First-principles data

Q: What does GFN1-xTB (tight binding) give for AgCl (P6$_{3}$/mmc, no. 194)?
A: The volume per atom is 25.9 Å^3/atom.
When AgCl (Fm-3m) is measured, the volume is 21.33 Å³/atom (diffraction).

Q: What does WC give for CSi$_{7}$ (Pmm2, no. 25) (at 2 GPa)?
A: The volume per atom is 16.9 Å^3/atom.

Task: estimate the vdW-DF-cx result for Fe$_{2}$Mn$_{3}$Ni$_{3}$ (P$\bar{4}$m2, no. 115) (on the lattice of Fe2Pt3Ni3).
Answer: total magnetic moment per atom 2.10 μB/atom

Q: What does PBEsol give for Fe$_{2}$O$_{6}$SnSr (P4/mmm, no. 123) (at 1.5 GPa)?
A: The density of states within about 0.2 eV of the Fermi energy is 0.310 states/eV per atom, the spin polarisation near the Fermi level is 1.16 % and the maximum site-projected spin moment is 2.619 μB.

Task: estimate the MACE-MPA-0 (machine-learned potential) result for GeMg$_{2}$O$_{6}$Sn (R3, no. 146) (+1.6% uniaxial strain along [1-100]).
Answer: volume per atom 11.0 Å^3/atom

Task: estimate the PET-MAD-S 1.6 (machine-learned potential) result for As$_{3}$In$_{5}$N$_{2}$ (C2, no. 5) (-1.5% biaxial strain in the (001) plane).
Answer: volume per atom 22.0 Å^3/atom

Task: estimate the PBEsol result for Ag2InScO4 (P-3m1) (-1% biaxial strain in the (0001) plane).
Answer: strain along the (0001) plane normal 0.544 %

Q: What does r2SCAN give for ordered Ga$_{0.75}$Al$_{0.25}$As (P$\bar{4}$m2, no. 115)?
A: The computed E$_{gap}$ is 1.29 eV.
Experiment gives Ga0.75Al0.25As (alloy, F-43m) a band gap of 1.81 eV (film, 300 K, direct, reflectivity).

Task: estimate the PBE result for Al$_{2}$As$_{4}$InY (P4/mmm, no. 123).
Answer: density of states within about 0.2 eV of the Fermi energy 0.336 states/eV per atom

Task: estimate the PBEsol result for AgO$_{4}$PRb$_{2}$ (P2$_{1}$/m, no. 11) (at 3 GPa).
Answer: volume per atom 15.4 Å^3/atom

Task: estimate the r2SCAN result for Cd$_{2}$HgS$_{3}$ (P3m1, no. 156) (-1% biaxial strain in the (0001) plane).
Answer: hole effective mass m$_{h}$* harmonically averaged over directions 0.200 m₀

Task: estimate the SevenNet-0 (machine-learned potential) result for CaF$_{2}$ (Pnma, no. 62).
Answer: volume per atom 12.9 Å^3/atom
In the lab, CaF2 (Fm-3m) shows a volume of 13.58 Å³/atom (diffraction).